Formula & Symmetry & System & Method & Remark & Result & experiment \\
\hline
Ba2CuGa3Ge4 & C222 & In substituting for Ga (4-fold site), 1 in 9 & r2SCAN+rVV10 & - & near-Fermi-level density of states (DOS, window half-width ≈ 0.4 eV) 0.273 states/eV per atom & - \\
chalcopyrite zinc tin arsenide & - & point defect Ta$_{Zn}$, 1/8 substitution & optB88-vdW & doubtful: the moment doesn't fit the electron count, so bands are partly filled on this k-mesh & net magnetic moment of the simulation cell (spin only) 1.651 μ_B; maximum local spin moment 0.675 μ_B & - \\
orthorhombic Ba$_2$GaSe(001) & Cmcm & 6.8 Å thin film & vdW-DF-cx & - & work function φ 1.22 eV & - \\
pyrite-type palladium diselenide & - & point defect W$_{Pd}$, 1/8 substitution & hybrid DFT (HSE06) & - & ΔE$_{sub}$ 0.54 eV & - \\
Ti2Ta & P21/m & Nb substituting for Ti (site 1 of 8), 1 in 32 & DFT (r2SCAN) & - & near-Fermi-level density of states (DOS, window half-width ≈ 0.4 eV) 1.324 states/eV per atom & - \\
tetragonal Nb$_2$Fe & I4/mmm & - & DFT (PBEsol) & - & average volume per atom 15.2 Å^3/atom & - \\
cubic AgCuSn & F-43m & point defect Pb$_{Ag}$, 1/8 substitution & optPBE-vdW & doubtful: it includes the strain energy of another functional's geometry & ΔE$_{sub}$ 0.16 eV & - \\
alpha-vanadium(V) oxide & Pmmn & point defect Rh$_{V}$, 1/8 substitution & DFT (r2SCAN) & - & a-axis lattice constant 3.558 Å; lattice parameter b 11.75 Å; unit-cell parameter c 4.232 Å; ⟨d$_{NN}$⟩ (dopant site, 5-fold coordination) 1.917 Å; ΔV$_{atom}$/V$_{atom}$ -0.777 % & - \\
orthorhombic Ca$_2$IrRhGe$_4$ & Amm2 & point defect Zn$_{Ge}$ (next to 1 Ge, 2 Ir and 1 Rh), 1/16 substitution & DFT (r2SCAN) & - & a-axis lattice constant 6.835 Å; lattice parameter b 4.144 Å; unit-cell parameter c 10.62 Å; ⟨d$_{NN}$⟩ (dopant site, 4-fold coordination) 2.642 Å; ΔV$_{atom}$/V$_{atom}$ -0.977 % & - \\
triclinic Hf$_2$Zr$_3$Se$_7$Te$_3$ & P1 & point defect P$_{Se}$ (site 4 of 7), 1/14 substitution & PET-OMat-S (machine-learned potential) & doubtful: it includes the strain energy of another functional's geometry & ΔE$_{sub}$ 1.55 eV & - \\
monoclinic cesium tetrafluoroantimonate(III) & C2 & - & DFT (PBEsol) & - & bulk modulus B 15 GPa & - \\
monoclinic La$_3$GaSi(010) & P2$_1$/m & 4.9 Å thin film & DFT (r2SCAN) & - & work function φ 2.78 eV & - \\
CoPd2 & C2/m & (001) surface, 11.9 Å film & DFT (PBEsol) & - & total magnetic moment per atom 0.89 μ_B/atom & - \\
monoclinic TaTe$_4$Cl & C2/c & - & PET-OMAD-S+D3(BJ) (machine-learned potential) & - & G$_{Hill}$ 17.13 GPa; Young's modulus (Voigt–Reuss–Hill average) 44.76 GPa; highest Γ-point phonon frequency of the simulation cell 219.1 cm^-1; ν (Hill average) 0.306 & - \\
tetragonal Ba$_3$Sc$_2$Cu$_2$O$_5$S$_2$ & I4/mmm & point defect Pd$_{Cu}$, 1/4 substitution & hybrid DFT (HSE06) & - & computed largest spacing between adjacent energy levels near the Fermi level 2.654 eV; computed HOMO-LUMO energy gap ΔE$_{HL}$ 0.000 eV & undoped Ba3Sc2Cu2O5S2 (I4/mmm): band gap = 3.27 eV (powder, diffuse reflectance) \\
NiAs-type titanium monoselenide & P6$_3$/mmc & point defect Ga$_{Ti}$, 1/18 substitution & rev-vdW-DF2 & doubtful: it includes the strain energy of another functional's geometry & ΔE$_{sub}$ 2.68 eV & - \\
orthorhombic TiPdAu$_2$(100) & Pmmn & 4.7 Å thin film & EAM (force field) & - & surface energy per unit area 1.11 J m-2 & - \\
La$_2$Zr$_3$Zn$_2$ & - & (11-20) slab, around 8 Å in thickness, indices relative to the ordered structure's axes & hybrid DFT (HSE06) & - & computed bandgap 0.00 eV & - \\
orthorhombic BiAlO$_3$(001) & Pcca & 9.8 Å thin film & MACE-MPA-0 (machine-learned potential) & - & surface energy per unit area 1.32 J m-2 & - \\
MgZr3Rh4 & R-3m & (11-20) surface, 9.1 Å film & DFT (PBEsol) & - & surface energy per unit area 1.62 J m-2 & - \\
tetragonal AgInGa$_5$ & P4/mmm & - & DFT (PBEsol) & - & near-Fermi-level density of states (DOS, window half-width ≈ 0.4 eV) 0.373 states/eV per atom & - \\
monoclinic Cd$_5$B$_3$O$_9$F & Cm & neutral point defect Vac$_{Cd}$ (next to 2 F and 4 O), supercell of 36 atoms & r2SCAN+D4 & - & net magnetic moment of the simulation cell (spin only) 2 μ_B; maximum local spin moment 0.235 μ_B & - \\
monoclinic Tl$_2$ZrBr$_6$(001) & C2/m & 12.2 Å thin film & HSE12 & - & E$_{vac}$ − E$_{CBM}$ 3.45 eV & - \\
In2Ga2P3As & Amm2 & neutral Ga vacancy (next to 2 As and 2 P), 32-atom cell & N12-SX & doubtful: a hybrid seldom loses a moment, so this one has probably kept a false state from its start & computed largest spacing between adjacent energy levels near the Fermi level 1.257 eV; computed HOMO-LUMO energy gap ΔE$_{HL}$ 0.000 eV; net magnetic moment of the simulation cell (spin only) 0.000 μ_B; maximum local spin moment 0.000 μ_B & - \\